Computed values

- In2BSbAs2 [Imm2]: r2SCAN volume per atom 25.0 Å³/atom
- lutetium platinum carbide (LuPtC2) [P4/nmm]: HSE06 volume per atom 12.9 Å³/atom
- rubidium sodium bromide (Rb2Na3Br5) [C2/m], -1% uniaxial strain along [001]: PBEsol volume per atom 31.8 Å³/atom
- Si3Ge5 [P-43m]: SCAN volume per atom 21.6 Å³/atom
- LaAlSi2 [P-3m1]: MACE-MPA-0 (machine-learned potential) volume per atom 21.6 Å³/atom [experimental value: volume = 21.80 Å³/atom (diffraction)]
- TiSCl [C2/m]: rev-vdW-DF2 volume per atom 20.0 Å³/atom
- lead zirconium oxide (Pb2Zr3O8) [C2/m], +0.5% biaxial strain in the (010) plane: PBEsol volume per atom 15.7 Å³/atom
- Ti3Ag3Ni2 [R-3m]: r2SCAN volume per atom 15.2 Å³/atom
- palladium aluminum silicide (Pd2AlSi) [P2_1/c]: HSE06 volume per atom 14.9 Å³/atom
- LiZrPdAl intermetallic [P4/nmm]: PBEsol volume per atom 16.0 Å³/atom
- ZrICl [C2/m]: PET-MAD-S 1.6+D3(BJ) (machine-learned potential) volume per atom 26.9 Å³/atom
- Li2Sn2Se3 [C2/m]: LDA volume per atom 22.4 Å³/atom
- CaPt4Ag [F-43m]: PET-OMat-S (machine-learned potential) volume per atom 18.3 Å³/atom
- strontium tin sulfide (Sr3SnS) [Pm-3m]: PET-MAD-S 1.6 (machine-learned potential) volume per atom 36.3 Å³/atom
- gallium aluminum arsenide (Ga2AlAs3) [Cmc2_1], Cmc21 order with 56% unlike pairs: PBEsol volume per atom 22.8 Å³/atom
- MgC2 [P42/mnm]: HSE06 volume per atom 12.7 Å³/atom
- Sr2Cu2O5 [Pbam]: PET-OMAD-S (machine-learned potential) volume per atom 12.1 Å³/atom
- ZrPbP2O8 [C2/m]: r2SCAN volume per atom 14.2 Å³/atom
- PbSi4O9 [C2]: HSE06 volume per atom 11.1 Å³/atom
- titanium manganese indium carbide (TiMnInC) [P6_3mc]: PBEsol volume per atom 13.3 Å³/atom
- GaIn3NAs3 [R3m], at 4 GPa: PBEsol volume per atom 22.5 Å³/atom
- Ti2WCo6Ni3 intermetallic [R3m]: r2SCAN volume per atom 11.2 Å³/atom
- cotunnite-type stannous chloride [Pnma], started as P21/c: rev-vdW-DF2 volume per atom 25.9 Å³/atom [experimental value: volume = 26.49 Å³/atom (diffraction)]
- S [C2/c], at 1.5 GPa: HSE06+D3 volume per atom 23.4 Å³/atom [experimental value: S (C2/c) at ambient pressure: volume = 25.31 Å³/atom (163 K, diffraction)]